formula	space group	case	functional	result	lab value
Al2Os	I4/mmm, No. 139	+1% biaxial strain in the (110) plane	GGA-PBEsol	lattice constant a 3.164 Å; lattice constant c 8.371 Å; density 9.678 g/cm³; mean distance to the nearest neighbour 2.598 Å; shortest distance from Os to its first shell of neighbours 2.598 Å; longest distance from Os to its first shell of neighbours 3.164 Å	unstrained Al2Os (I4/mmm): a = 3.162, c = 8.302 Å
rutile germanium oxide	P4_2/mnm, No. 136	-0.75% biaxial strain in the (001) plane	GGA-PBEsol	lattice constant a 4.397 Å; lattice constant c 2.900 Å; density 6.198 g/cm³; mean distance to the nearest neighbour 1.887 Å; shortest distance from O to its first shell of neighbours 1.887 Å; longest distance from O to its first shell of neighbours 1.902 Å	unstrained GeO2 (P42/mnm): a = 4.396 Å (298 K, X-ray powder diffraction); unstrained GeO2 (tetragonal, P42/mnm): density 6.239 g/cm³ (298 K)
lanthanum yttrium oxide (LaYO3)	P3m1, No. 156	at 3 GPa	GGA-PBEsol	lattice constant a 3.763 Å; lattice constant c 5.831 Å; density 6.405 g/cm³; mean distance to the nearest neighbour 2.296 Å; shortest distance from Y to its first shell of neighbours 2.192 Å; longest distance from Y to its first shell of neighbours 2.218 Å	-
AlAg	P-3m1, No. 164	-	GGA-PBEsol	lattice constant a 2.903 Å; lattice constant c 8.942 Å; density 6.864 g/cm³; mean distance to the nearest neighbour 2.738 Å	-
B2 cesium iodide	-	-	r²SCAN	lattice constant a 4.614 Å; density 4.393 g/cm³; mean distance to the nearest neighbour 3.996 Å	a = 4.567 Å (293 K, X-ray powder diffraction), density 4.525 g/cm³ (CsCl structure)
Nowotny–Juza lithium zinc phosphide	-	-	GGA-PBEsol	lattice constant a 5.674 Å; density 3.756 g/cm³; mean distance to the nearest neighbour 2.457 Å	a = 5.756 Å (powder)
CdPbSe2	R-3m, No. 166	-	GGA-PBEsol	lattice constant a 4.157 Å; lattice constant c 20.26 Å; density 7.849 g/cm³; mean distance to the nearest neighbour 2.888 Å	-
half-Heusler NiYSb	-	-	GGA-PBEsol	lattice constant a 6.271 Å; density 7.256 g/cm³; mean distance to the nearest neighbour 2.715 Å; shortest distance from Ni to its first shell of neighbours 2.715 Å; longest distance from Ni to its first shell of neighbours 2.715 Å	a = 6.312 Å (diffraction)
hexagonal close-packed zinc	-	at 15 GPa	GGA-PBEsol	lattice constant a 2.530 Å; lattice constant c 4.504 Å; density 8.694 g/cm³; mean distance to the nearest neighbour 2.530 Å; shortest distance from Zn to its first shell of neighbours 2.530 Å; longest distance from Zn to its first shell of neighbours 2.684 Å	Zn (P63/mmc) at ambient pressure: a = 2.665, c = 4.947 Å (293 K); Zn (hcp, P63/mmc) at ambient pressure: density 7.14 g/cm³ (293 K)
antifluorite lithium selenide	-	at 6 GPa	GGA-PBEsol	lattice constant a 5.685 Å; density 3.357 g/cm³; mean distance to the nearest neighbour 2.462 Å; shortest distance from Li to its first shell of neighbours 2.462 Å; longest distance from Li to its first shell of neighbours 2.462 Å; change in volume -12.26 %	Li2Se (antifluorite, Fm-3m) at ambient pressure: a = 6.017 Å; Li2Se (fluorite, Fm-3m) at ambient pressure: density 2.83 g/cm³ (X-ray)
tiemannite (mercuric selenide)	-	-	GGA-PBEsol	lattice constant a 6.146 Å; density 8.000 g/cm³; mean distance to the nearest neighbour 2.661 Å; mean distance from Se to its 4 nearest neighbours 2.661 Å	a = 6.078 Å (diffraction), density 8.27 g/cm³ (zincblende)
hexagonal close-packed lutetium	-	-	GGA-PBEsol	lattice constant a 3.443 Å; lattice constant c 5.348 Å; density 10.58 g/cm³; mean distance to the nearest neighbour 3.332 Å; shortest distance from Lu to its first shell of neighbours 3.332 Å; longest distance from Lu to its first shell of neighbours 3.443 Å	a = 3.505, c = 5.549 Å (α, hP2, 298 K), density 9.841 g/cm³ (298 K)